Calculations on cassiterite (SnO<sub>2</sub>) with r2SCAN meta-GGA yield a volume of 12 Å^3/atom. Experimentally, it has a volume of 11.92 Å³/atom (diffraction).
Calculations on YScO<sub>3</sub> (yttrium scandium oxide) (space group #194) with r2SCAN meta-GGA yield a volume of 14 Å^3/atom.
With r2SCAN meta-GGA, we obtain for a randomly substituted solid solution of (Lu<sub>x</sub>Sc<sub>1−x</sub>)<sub>2</sub>Si<sub>2</sub>O<sub>7</sub> (x = 0.1) (space group #12) a volume of 12 Å^3/atom.
With r2SCAN meta-GGA, we obtain for Ir2O5 (space group C2/c) a volume of 11 Å^3/atom.
With r2SCAN+rVV10, we obtain for La<sub>2</sub>C (lanthanum carbide) (space group #166) a volume of 28 Å^3/atom.
Calculations on a randomly substituted solid solution of Co<sub>x</sub>Mg<sub>1−x</sub>CrO<sub>4</sub> (x = 0.5) (space group #63) with r2SCAN+U yield a volume of 12 Å^3/atom.
With r2SCAN meta-GGA, we obtain for a random alloy of ZrSiS0.5Se0.5 (space group P4/nmm) a volume of 18 Å^3/atom.
Calculations on Hf4TiN4 (space group I4/m) with r2SCAN meta-GGA yield a volume of 12 Å^3/atom.